{"compound": "Mg2LaBiO6", "space_group": "R-3, rhombohedral", "method": "DFT (PBEsol)", "average volume per atom [Å³ per atom]": 13.7}
{"compound": "Zr2InN", "space_group": "P63/mmc", "system": "+0.75% biaxial strain in the (0001) plane", "method": "DFT (PBEsol)", "frequency of the lowest Γ-point optical mode (negative values denote imaginary frequencies) [1/cm]": 66.49}
{"compound": "ZnO", "space_group": "P63/m, hexagonal", "method": "DFT (PBEsol)", "frequency of the lowest Γ-point optical mode (negative values denote imaginary frequencies) [1/cm]": 74.47, "Tr(κL)/3 at 300 K [W m⁻¹ K⁻¹]": 11.16, "lattice thermal conductivity perpendicular to the c axis at 300 K [W m⁻¹ K⁻¹]": 8.519, "c-axis κ_lat at 300 K [W m⁻¹ K⁻¹]": 16.45, "direction-averaged lattice contribution to the thermal conductivity at 300 K with every element isotopically pure [W m⁻¹ K⁻¹]": 11.50, "experiment": "ZnO (P63mc): thermal conductivity 55 W/(m K) (along c, 295 K, time-domain thermoreflectance); ZnO (wurtzite, P63mc): thermal conductivity 0.54 W/(cm K) (approximate value), thermal conductivity 60 W/(m K) (in the basal plane)"}
{"compound": "NaMoCl6", "space_group": "R-3, rhombohedral", "method": "vdW-DF", "average volume per atom [Å³ per atom]": 25.8}
{"compound": "B2 CoSi", "system": "biaxially strained by -2.25% in the (001) plane", "method": "HSE06 hybrid DFT", "N(E) within ~0.2 eV of EF [states/eV per atom]": 0.093, "spin polarisation of the electronic states near the Fermi level [%]": 49.01, "largest on-site spin moment [μ_B]": 1.074, "E_strain [meV atom⁻¹]": 10.44, "mean in-plane stress (negative in compression) [GPa]": -7.695}
{"compound": "TiAl5", "space_group": "P6322, hexagonal", "method": "r2SCAN meta-GGA", "ΔEf [eV per atom]": -0.21}
{"compound": "In6Sb2SeS3", "space_group": "Amm2, orthorhombic", "method": "DFT (PBEsol)", "average volume per atom [Å³ per atom]": 24.3}
{"compound": "CrIn2SbO8", "space_group": "Cmmm, orthorhombic", "method": "DFT (PBEsol)", "frequency of the lowest Γ-point optical mode (negative values denote imaginary frequencies) [1/cm]": 73.62}
{"compound": "AuSbAs", "space_group": "P3m1, trigonal", "method": "rev-vdW-DF2", "elastic tensor component C33 [GPa]": 106.6, "elastic tensor component C44 [GPa]": 58.56, "Hill-averaged Poisson ratio": 0.333, "vL (polycrystal) [km/s]": 3.587, "polycrystalline transverse sound velocity [km/s]": 1.794, "Debye temperature from elastic wave velocities [K]": 211.1}
{"compound": "wolframite-type ScTaO4", "system": "uniaxially strained by +2% along [100], zero transverse strain", "method": "r2SCAN+D3(BJ)", "E_strain [meV atom⁻¹]": 4.220, "σ (uniaxial, tension positive) [GPa]": 5.810}
{"compound": "SiGe4C", "space_group": "P3m1, trigonal", "system": "under 3 GPa pressure", "method": "HSE06 hybrid DFT", "average volume per atom [Å³ per atom]": 18.1}
{"compound": "ZrGe2O6", "space_group": "Cm, monoclinic", "method": "DFT (PBEsol)", "static dielectric constant ε0": 32.5}
{"compound": "Mo3RuN4", "space_group": "P-3m1, trigonal", "method": "DFT (PBEsol)", "N(E) within ~0.2 eV of EF [states/eV per atom]": 0.611}
{"compound": "MnCN2", "space_group": "P-6m2, hexagonal", "system": "lattice fixed to that of FeCN2", "method": "DFT-LDA", "magnetic moment per atom [Bohr magnetons per atom]": 0.00}
{"compound": "Mn3Si", "space_group": "Pm-3m, cubic", "method": "r2SCAN meta-GGA", "average volume per atom [Å³ per atom]": 12.0, "experiment": "Mn3Si (Fm-3m): volume 11.67 Å³/atom (diffraction)"}
{"compound": "La2LiZnSi2", "space_group": "P-6m2", "system": "on the lattice of La2CuZnSi2", "method": "HSE06 hybrid DFT", "calculated Eg [eV]": 0.00}
{"compound": "Ba2MgTeO6", "space_group": "Fm-3m, cubic", "method": "DFT-LDA", "remark": "doubtful", "hole conductivity effective mass (directional harmonic mean) [m₀]": 1.157}
{"compound": "Zr8Sn3Ge", "space_group": "P422, tetragonal", "method": "DFT (PBEsol)", "N(E) within ~0.4 eV of EF [states/eV per atom]": 0.602, "polycrystalline shear modulus in the Voigt-Reuss-Hill approximation [GPa]": 72.46, "VRH-averaged elastic modulus E [GPa]": 179.5, "elastic tensor component C11 [GPa]": 186.2, "elastic tensor component C12 [GPa]": 72.83, "elastic tensor component C13 [GPa]": 74.61}
{"compound": "SrGeF6", "space_group": "Fm-3m, cubic", "system": "+2.4% biaxial strain in (111), no Poisson relaxation", "method": "HSE06 hybrid DFT", "calculated Eg^dir [eV]": 8.436, "E_strain [meV atom⁻¹]": 6.936, "mean in-plane stress (negative in compression) [GPa]": 2.336}
{"compound": "Pd3Si", "space_group": "Pm-3m, cubic", "method": "DFT (PBEsol)", "remark": "without LO-TO splitting", "highest phonon wavenumber at q = 0 (without LO–TO splitting) [1/cm]": 248}
{"compound": "ZnIn2SnSb4", "space_group": "I-42m, tetragonal", "method": "DFT (PBEsol)", "ΔEf [eV per atom]": -0.04}
{"compound": "Pt2CoAl", "space_group": "P4/mmm, tetragonal", "method": "r2SCAN+SOC", "N(E) within ~0.2 eV of EF [states/eV per atom]": 0.388, "largest on-site spin moment [μ_B]": 1.956, "maximum absolute site-resolved orbital moment m_orb [μ_B]": 0.047}
{"compound": "Rh4S3OCl4", "space_group": "P3m1", "method": "r2SCAN+rVV10", "hole conductivity effective mass (directional harmonic mean) [m₀]": 1.965, "polycrystalline shear modulus in the Voigt-Reuss-Hill approximation [GPa]": 21.88, "VRH-averaged elastic modulus E [GPa]": 55.70, "elastic tensor component C11 [GPa]": 145.5, "elastic tensor component C12 [GPa]": 40.59}
{"compound": "MoPt2-type VPt2", "system": "biaxially strained by +1% in the (001) plane", "method": "PET-MAD-S 1.6 (machine-learned potential)", "average volume per atom [Å³ per atom]": 14.6, "experiment": "unstrained VPt2 (Immm): volume 14.39 Å³/atom (diffraction)"}